We ran DFT-HSE06 on AlAsGa2P2 [P3m1] (+3.6% equibiaxial strain in (0001), other strain components zero) and found that its theoretical band gap is 1.7 eV.
We ran HISS on Ag2GePbSr [Imm2] (keeping the SrAg2GaGe lattice) and found that its theoretical band gap is 0.0 eV.
When O6TaYZr [P4_2nm] is calculated with DFT-r2SCAN, the theoretical band gap is 3.8 eV.
We ran HSE12s+SOC on Au2CaGa2Sr [P-3m1] and found that its theoretical band gap is 0.0 eV.
We ran DFT-HSE06 on KCd2InSe2S2 [Fmm2] (remark: doubtful: it relaxed to a cell whose proportions differ from the given one's by over 8%) and found that its theoretical band gap is 2.0 eV.
When In2NbTi3 [P4/mmm] (under 10 GPa pressure) is calculated with HISS+SOC, the theoretical band gap is 0.0 eV.
As measured, Si0.5Ge0.5 (alloy, amorphous) has an optical gap of 1.43 eV (film, hydrogenated a-Si,Ge:H, about 50 at.% Ge, magnetron sputtered, Tauc plot). We ran GLLB-SC on GeSi [P2_1] (-2% uniaxial strain parallel to [100]) and found that its theoretical band gap is 1.3 eV.
We ran DFT-HSE06 on AlCu2GaSTe3 [P1] and found that its theoretical band gap is 1.7 eV.
When Mo2Ru3Ni [P3m1] is calculated with DFT-HSE06, the theoretical band gap is 0.0 eV.
Experiment gives La4Ti3O12 (R-3) an optical gap of 3.9 eV (at an unstated temperature, from a diffuse-reflectance Tauc plot, on a powder). When La4Ti3O12 [R-3] (+2.4% biaxial strain in the (11-20) plane, other dimensions held) is calculated with HISS, the theoretical band gap is 5.3 eV.
When CsLiMgS2 [I-4m2] is calculated with DFT-HSE06, the theoretical band gap is 4.4 eV.
When B2SiGe3P2 [C2] is calculated with DFT-HSE06, the theoretical band gap is 1.0 eV.